Calculated properties

Formula	Space group	Case	Theory	Volume per atom [Å^3/atom]	measured
h-BN	P63/mmc	-2.4% uniaxial strain along [11-20]	rev-vdW-DF2	9	unstrained BN (P63/mmc): volume = 9.04 Å³/atom (diffraction)
WMoCo₆	P-6m2	+2% [0001] uniaxial strain	EAM (force field)	12	-
Pr₂TiAlO₆	R-3	+0.5% [0001] uniaxial strain	SevenNet-l3i5 (machine-learned potential)	12	-
NbTiN₂	P4/mmm	(100) in-plane biaxial strain of -2%	MACE-MPA-0 (machine-learned potential)	10	-
HfTiSiGe	Pmm2	at 4 GPa	PBE	16	-
TaMoN2	Imm2	-	SCAN	10	-
K₃LiO₂	Pn-3m	at 4 gigapascals	PET-OMat-S (machine-learned potential)	18	-
Ga₂Al₃P₅	I-4m2	at 4.5 gigapascals	PET-MAD-S 1.6 (machine-learned potential)	19	-
In₆NP₂As₃	P3m1	-	r2SCAN	25	-
Sn3SiO8	Cmmm	-	r2SCAN	11	-
Sn₂GeSeTe₂	P3m1	(0001) in-plane biaxial strain of +1%	LDA	28	-
Pb₂HfSnO₆	Amm2	-	MACE-MPA-0 (machine-learned potential)	14	-